DFT results

DFT-r2SCAN run on ThCr2Si2-type BaRh₂As₂ (101) surface, 11.5 Å thick finished: electronic density of states near the Fermi level (within about 0.2 eV) = 0.464 states/eV per atom
DFT-PBE run on HfWO4 (Pmn21), (100) surface, 7.6 Å film finished: electronic density of states near the Fermi level (within about 0.2 eV) = 0.325 states/eV per atom
DFT-r2SCAN run on AlB₂N₂P (Imm2, #44) finished: electronic density of states near the Fermi level (within about 0.2 eV) = 0.169 states/eV per atom
DFT-PBEsol run on Fe2CoNiB2 (Fmm2) finished: electronic density of states near the Fermi level (within about 0.2 eV) = 0.947 states/eV per atom, degree of spin polarisation around E_F = -37.72 %, maximum spin magnetic moment on a single atom = 1.859 μB
DFT-r2SCAN run on Pb (elemental lead), (0001) film, approximately 15 Å thick finished: electronic density of states near the Fermi level (within about 0.2 eV) = 0.631 states/eV per atom
DFT (LDA) run on FeB-type titanium monosilicide (001) surface, 5.0 Å thick finished: electronic density of states near the Fermi level (within about 0.2 eV) = 1.269 states/eV per atom
DFT-r2SCAN run on orthorhombic Ni₃Sn₂ (001) surface, 8.2 Å thick finished: electronic density of states near the Fermi level (within about 0.2 eV) = 0.678 states/eV per atom
DFT-PBEsol run on TiVSi₄ (010) surface (Amm2, #38), 3.5 Å thick finished: electronic density of states near the Fermi level (within about 0.2 eV) = 1.207 states/eV per atom
DFT-PBE run on B20 PtGa finished: electronic density of states near the Fermi level (within about 0.2 eV) = 0.235 states/eV per atom
DFT-PBE run on TiIrO₄ (Cmmm, #65) finished: electronic density of states near the Fermi level (within about 0.2 eV) = 0.394 states/eV per atom, G_VRH = 97.96 GPa, E_Hill = 258.8 GPa
DFT-PBE run on rutile vanadium(IV) oxide (100) surface, 9.2 Å thick finished: electronic density of states near the Fermi level (within about 0.2 eV) = 0.409 states/eV per atom, degree of spin polarisation around E_F = 97.91 %, maximum spin magnetic moment on a single atom = 1.002 μB
DFT (LDA) run on SnMoS₄ (C2/m, #12), sheet, number of layers: 2 finished: electronic density of states near the Fermi level (within about 0.2 eV) = 0.380 states/eV per atom
WC run on HfZrSi₂ (P2₁/m, #11) finished: electronic density of states near the Fermi level (within about 0.2 eV) = 0.245 states/eV per atom
DFT-PBEsol run on TaMo (010) surface (Cmmm, #65), 9.3 Å thick finished: electronic density of states near the Fermi level (within about 0.2 eV) = 0.812 states/eV per atom
DFT-PBEsol run on hexagonal iron monogermanide (P6/mmm, #191) finished: electronic density of states near the Fermi level (within about 0.2 eV) = 0.790 states/eV per atom, degree of spin polarisation around E_F = -56.52 %, maximum spin magnetic moment on a single atom = 1.343 μB; vs measured: ordered moment 1.7 μB (for Fe, roughly)
optB88-vdW run on Cu2Sb, (001) film, about 12 Å thick, with Pb for the outermost Sb finished: electronic density of states near the Fermi level (within about 0.2 eV) = 0.431 states/eV per atom
DFT-r2SCAN run on ZrWC₂ (112̄0) surface (P6̄m2, #187), 9.3 Å thick finished: electronic density of states near the Fermi level (within about 0.2 eV) = 0.427 states/eV per atom
WC run on CsCl-type TaW (110) surface, 9.2 Å thick finished: electronic density of states near the Fermi level (within about 0.2 eV) = 0.839 states/eV per atom
DFT-PBE run on Ti₂GaAl (Pmmm, #47) finished: electronic density of states near the Fermi level (within about 0.2 eV) = 0.838 states/eV per atom
DFT-PBEsol run on KCoMnAs2 (I-4m2) finished: electronic density of states near the Fermi level (within about 0.2 eV) = 0.383 states/eV per atom, degree of spin polarisation around E_F = -29.77 %, maximum spin magnetic moment on a single atom = 2.058 μB
DFT (LDA) run on Ni₂GaBi (Pmn2₁, #31) (remark: doubtful: the k-mesh, or the interpolation on it, may be too coarse) finished: electronic density of states near the Fermi level (within about 0.2 eV) = 0.600 states/eV per atom
DFT-PBEsol run on TaZrCu (I4mm) finished: electronic density of states near the Fermi level (within about 0.2 eV) = 0.939 states/eV per atom
r2SCAN+rVV10 run on TaMoS₄ (Pmmn, #59), sheet, number of layers: 2 finished: electronic density of states near the Fermi level (within about 0.2 eV) = 0.374 states/eV per atom
DFT-PBE run on TaWC₂ (C2/m, #12) finished: electronic density of states near the Fermi level (within about 0.2 eV) = 0.336 states/eV per atom
DFT (LDA) run on 4H-Ag (P63/mmc), (0001) surface, 11.7 Å film finished: electronic density of states near the Fermi level (within about 0.2 eV) = 0.287 states/eV per atom
DFT-PBEsol run on RuCoNi (P3m1), (11-20) surface, 6.4 Å film finished: electronic density of states near the Fermi level (within about 0.2 eV) = 1.455 states/eV per atom, degree of spin polarisation around E_F = -17.02 %, maximum spin magnetic moment on a single atom = 1.724 μB
DFT (LDA) run on HfTaSe₄ (P2/m, #10), sheet, 1 monolayer (remark: doubtful: the k-mesh, or the interpolation on it, may be too coarse) finished: electronic density of states near the Fermi level (within about 0.2 eV) = 0.386 states/eV per atom
DFT (LDA) run on MnPdGe (101̄0) surface (P6̄2m, #189), 16.0 Å thick finished: electronic density of states near the Fermi level (within about 0.2 eV) = 0.437 states/eV per atom, degree of spin polarisation around E_F = -30.72 %, maximum spin magnetic moment on a single atom = 3.239 μB
DFT-r2SCAN run on NaFeAs (sodium iron arsenide), (100) film, film thickness ~8 Å, plane indexed on the ordered lattice, Ga replacing the outermost As atoms finished: electronic density of states near the Fermi level (within about 0.2 eV) = 0.350 states/eV per atom, degree of spin polarisation around E_F = -54.15 %, maximum spin magnetic moment on a single atom = 2.819 μB
DFT-PBE run on FeTi₂S₂Se₂ (001) surface (C2/m, #12), 15.7 Å thick (remark: doubtful) finished: electronic density of states near the Fermi level (within about 0.2 eV) = 0.522 states/eV per atom
r2SCAN+rVV10 run on θ-Al₂Cu (I4/mcm, #140) finished: electronic density of states near the Fermi level (within about 0.2 eV) = 0.317 states/eV per atom
PW91 run on TiS (titanium monosulphide), (11-20) film, approximately 11 Å thick finished: electronic density of states near the Fermi level (within about 0.2 eV) = 0.785 states/eV per atom